DFT results

DFT-r2SCAN gives AuNiP (P4/nmm) a volume of 14 Å³/atom.
DFT-HSE06 predicts that tetragonal RuCu4Au4 (I4/mmm) has a volume of 15 Å³/atom.
WC gives wurtzite ZnTe a volume of 28 Å³/atom. Experiment gives it a volume of 27.59 Å³/atom (diffraction).
DFT-PBEsol predicts that trigonal TaNbSi3C5 (P3m1) (uniaxially strained by -1% along [1-100]) has a volume of 12 Å³/atom.
Stillinger-Weber (force field) predicts that rhombohedral CdZnSeTe (R3m) has a volume of 28 Å³/atom.
DFT-PBEsol gives tetragonal TiPt4Al3 (P4/mmm) a volume of 15 Å³/atom.
DFT-PBEsol predicts that epsilon1-Cu3Ge (Pmmn) has a volume of 12 Å³/atom.
rMS-RPBEl gives Sc3Ga (Pm-3m) a volume of 22 Å³/atom.
r2SCAN+D3(BJ) gives MgMoN2 (R-3m) a volume of 10 Å³/atom. As measured, MgMoN2 (P63/mmc) has a volume of 9.68 Å³/atom (298 K, diffraction).
r2SCAN+rVV10 gives orthorhombic KAlO2 (biaxial ε∥ = +0.8%, (001) plane) a volume of 14 Å³/atom. In experiments on unstrained KAlO2 (Pbca), the volume is 14.35 Å³/atom (300 K, diffraction).
DFT-r2SCAN gives Ag2Sb2MnTe6 (C2/m) a volume of 29 Å³/atom.
DFT-r2SCAN gives tetragonal UMn2Ge2 (I4/mmm) (biaxial ε∥ = +1.2%, (001) plane) (remark: doubtful) a volume of 19 Å³/atom. When unstrained UMn2Ge2 (I4/mmm) is measured, the volume is 17.12 Å³/atom (diffraction).
r2SCAN+D3(BJ) gives ZrTi2S3Se3 (Cm) a volume of 22 Å³/atom.
DFT-PBEsol gives orthorhombic NbGa2O4 (Imma) a volume of 11 Å³/atom.
DFT-r2SCAN gives tetragonal CrPd9Au2 (I4/mmm) (I4/mmm ordered phase, 67% dissimilar pairs) a volume of 15 Å³/atom.
SOGGA gives rhombohedral Al2PAs (R-3m) a volume of 22 Å³/atom.
MACE-MPA-0 (machine-learned potential) gives Sr2PdLiAs2 (Pmma) a volume of 24 Å³/atom.
DFT-PBEsol predicts that cubic Ba2AlNbO6 (Fm-3m) has a volume of 12 Å³/atom.
rVV10 predicts that C4H5N3O2 (P1) has a volume of 9 Å³/atom. In the lab, C4H5N3O2 (P1) shows a volume of 9.69 Å³/atom (105 K, diffraction).
DFT-PBEsol predicts that TiFeO3 (R3c) has a volume of 10 Å³/atom. In the lab, TiFeO3 (R-3) shows a volume of 10.53 Å³/atom (diffraction).
DFT-PBEsol predicts that ramsdellite-type TiO2 (uniaxially strained by -2.4% along [001]) (remark: doubtful: the cell may not be fully relaxed) has a volume of 11 Å³/atom. Measurements on unstrained TiO2 (Pnma) find a volume of 11.43 Å³/atom (diffraction).
DFT-PBEsol predicts that rhombohedral Rh2NiAl4 (R-3m) (biaxial ε∥ = -1.5%, (0001) plane) has a volume of 14 Å³/atom.
r2SCAN+D3(BJ) predicts that TaNbS (P4mm) has a volume of 17 Å³/atom.
rVV10 predicts that triclinic C14H12Br4 (P-1) (under an applied pressure of 0.5 GPa) has a volume of 12 Å³/atom. Experiment gives C14H12Br4 (P-1) at ambient pressure a volume of 12.28 Å³/atom (100 K, diffraction).